Computed values

| formula | space group | case | theory | result | expt. |
|---|---|---|---|---|---|
| CaSnO3 | Pm-3m | at the lattice parameters of SrSnO3 | CHGNet 0.3.0 (machine-learned potential) | lowest Γ-point phonon frequency excluding acoustic modes (imaginary reported as negative) -214.3 cm-1 | - |
| Pb2ZrTiO6 | I4mm | - | LAK | ΔEf -2.7 eV atom⁻¹ | - |
| VOF3 | P2_1/c | - | HSEsol | calculated band gap 5.2 eV | - |
| B11 ZrAg | P4/nmm | - | PET-OMat-S (machine-learned potential) | mean atomic volume 20 Å^3/atom | volume = 19.85 Å³/atom (diffraction) |